DFT results

Crystal  Space group  System  Theory  Remark  Result  experimental value
AsP  R-3m, no. 166  Te_P center, 1 in 26  DFT (LDA)  -  density of states within about 0.4 eV of the Fermi level 0.224 states/eV per atom  -
PdF5  C2/c, no. 15  v_F^0 center (site 2 of 3), 36-atom cell  r2SCAN+D3(BJ)  -  mean outward shift of the defect site's first shell of neighbours 0.070 Å; largest shift of a host atom 0.230 Å  -
Ta4W3Ir  Pmmm, no. 47  Nb_Ta center (next to 2 Ir and 6 W), 1 in 16  optB86b-vdW  -  density of states within about 0.4 eV of the Fermi level 0.533 states/eV per atom  -
Ti2InN MAX phase  -  Na_In center, 1 in 8  DFT-r2SCAN  -  lattice constant a 3.079 Å; lattice constant c 14.07 Å; mean distance from the doped site to its 12 nearest neighbours 3.057 Å; change in volume per atom 0.883 %  -
VMo2CrN4  P3m1, no. 156  neutral antisite vanadium on the Mo sublattice (site 1 of 2), 32-atom cell  PBEsol+DMFT  -  largest lasting moment of a d shell in the paramagnet 0.647 μB; largest instantaneous moment of a d shell 1.996 μB  -
Y4SiSe3  I4/mmm, no. 139  -  MACE-MPA-0 (machine-learned potential)  -  formation energy -1.61 eV/atom  -
HfCo2NiSi5  P3m1, no. 156  Ge_Si center (site 5 of 5), 1 in 20  DFT-HSE06  -  substitution energy 0.49 eV  -
La5Si2Sb  Fmmm  neutral Sb vacancy, 32-atom cell  DFT-PBEsol  -  density of states within about 0.4 eV of the Fermi level 1.192 states/eV per atom  -
TiMo2Al2  P4/mbm  -  r2SCAN+SOC  -  formation energy -0.27 eV/atom  -
MnHgC4N4Se4  I-4, no. 82  Si_C center, 1 in 8  DFT-PBEsol  -  computed widest gap near the Fermi level 0.589 eV; computed gap between filled and empty levels 0.389 eV  -
SrCaO4  C2/m, no. 12  -  DFT-HSE06  -  computed smallest direct gap 4.445 eV  -
Pb2Sn4S3Se3(10-10) surface  P-3m1, no. 164  3.6 Å film  HSE12  -  ionization potential 5.08 eV  -
RuRhCoAl  P3m1, no. 156  -  DFT-PBEsol  -  elastic constant C12 136.3 GPa; elastic constant C13 141.9 GPa; elastic constant C33 440.4 GPa; elastic constant C44 95.37 GPa; largest spin moment on one atom 1.727 μB; Poisson's ratio (Hill average) 0.284  -
Sc2RuZn4(100) surface  P4/nmm, no. 129  6.7 Å film  DFT-r2SCAN  -  work function 4.06 eV  -
Ru6NiAl7  R-3, no. 148  Sn_Al center (next to 2 Ni and 6 Ru), 1 in 14  DFT-HSE06  -  density of states within about 0.4 eV of the Fermi level 0.352 states/eV per atom  -
Rb2TeCl6  I4/m, no. 87  -  DFT-r2SCAN  -  volume 30.3 Å³/atom  Rb2TeCl6 (Fm-3m): volume 29.77 Å³/atom (diffraction)
HfTi2GeO8(010) surface  Immm, no. 71  9.7 Å film  DFT-PBEsol  -  computed smallest direct gap 1.450 eV  -
SnPtS3Se  Cm, no. 8  -  r2SCAN+D3(BJ)  -  hole mass (harmonic mean over directions) 0.807 m_e  -
Sn4PSe3(100) surface  I4/mmm, no. 139  5.8 Å film  HISS  doubtful: it includes the strain energy of another functional's geometry  surface energy 0.12 J/m2  -
SrLa5In6(100) surface  Immm, no. 71  8.3 Å film  DFT-HSE06  -  density of states within about 0.2 eV of the Fermi level 0.740 states/eV per atom  -
PtAl3(010) surface  Pnma, no. 62  11.5 Å film  DFT-r2SCAN  -  density of states within about 0.2 eV of the Fermi level 0.263 states/eV per atom  -
CoPtZn2  P4/mmm, no. 123  Zn_Co^0 center, 32-atom cell, from the pure elements  DFT-r2SCAN  -  formation energy -0.08 eV  -
CdHgTe2  Pnma  (001) surface, 6.0 Å film  PET-MAD-S 1.6 (machine-learned potential)  -  surface energy 0.31 J/m2  -
Ti2Ni2GeSi(110) surface  Pmc21, no. 26  9.7 Å film  r2SCAN+rVV10  -  density of states within about 0.2 eV of the Fermi level 0.785 states/eV per atom  -
Pb5SnTe6(010) surface  C2/m, no. 12  20.4 Å film  DFT-HSE06  -  electron affinity 3.88 eV  -
CoPtNi2  P4mm  (110) surface, 3.7 Å film  EAM (force field)  -  surface energy 2.33 J/m2  -
Ni5GeAs2(001) surface  Immm, no. 71  16.8 Å film  HISS  -  density of states within about 0.2 eV of the Fermi level 0.311 states/eV per atom  -
Ca2Mg2CuP3  P63/mmc  -  DD-RSH-CAM  -  computed widest gap near the Fermi level 1.284 eV; computed gap between filled and empty levels 1.284 eV  -
FrICl2(11-20) surface  R-3m, no. 166  9.5 Å film  rVV10  -  electron affinity 3.71 eV  -
Cu5In(10-10) surface  P-62m, no. 189  4.0 Å film  r2SCAN+D3(BJ)-ATM  -  work function 4.31 eV  -
TiBi2(101) surface  I4/mcm, no. 140  8.9 Å film  r2SCAN+rVV10  doubtful: it includes the strain energy of another functional's geometry  surface energy 0.89 J/m2  -
K2B2Se7  P-1  neutral B-on-Se antisite (site 3 of 4), 44-atom cell  HLE17  -  net spin moment of the cell 1.074 μB; largest spin moment on one atom 0.435 μB  -